DFT results

| crystal | space group | theory | result | experimental value |
|---|---|---|---|---|
| cubic magnesium germanide | - | PBEsol | Voigt–Reuss–Hill shear modulus 42.79 GPa; Hill-averaged Young's modulus 101.3 GPa; elastic tensor component C11 113.0 GPa; elastic tensor component C12 23.71 GPa; elastic tensor component C44 41.61 GPa; Poisson's ratio (Hill) 0.184 | shear modulus 46.8 GPa (Voigt average from measured stiffnesses), C11 117.9 GPa (sound velocities), C12 23 GPa, C44 46.5 GPa (sound velocities) |
| Lu2Rh3Ge | R-3m | MACE-MPA-0 (machine-learned potential) | Voigt–Reuss–Hill shear modulus 55.94 GPa; Hill-averaged Young's modulus 148.9 GPa; elastic tensor component C11 237.6 GPa; elastic tensor component C12 95.13 GPa; elastic tensor component C13 102.4 GPa; elastic tensor component C33 250.5 GPa | - |
| TaRu2In | Fm-3m, cubic | PET-OMAD-S (machine-learned potential) | Voigt–Reuss–Hill shear modulus 112.7 GPa; Hill-averaged Young's modulus 290.5 GPa; elastic tensor component C11 360.6 GPa; elastic tensor component C12 163.5 GPa; elastic tensor component C44 123.3 GPa; Poisson's ratio (Hill) 0.289 | - |
| Pd7Zn | Fm-3m, cubic | PET-MAD-S 1.6 (machine-learned potential) | Voigt–Reuss–Hill shear modulus 47.13 GPa; Hill-averaged Young's modulus 129.3 GPa; elastic tensor component C11 202.6 GPa; elastic tensor component C12 151.8 GPa; elastic tensor component C44 71.15 GPa; Poisson's ratio (Hill) 0.372 | - |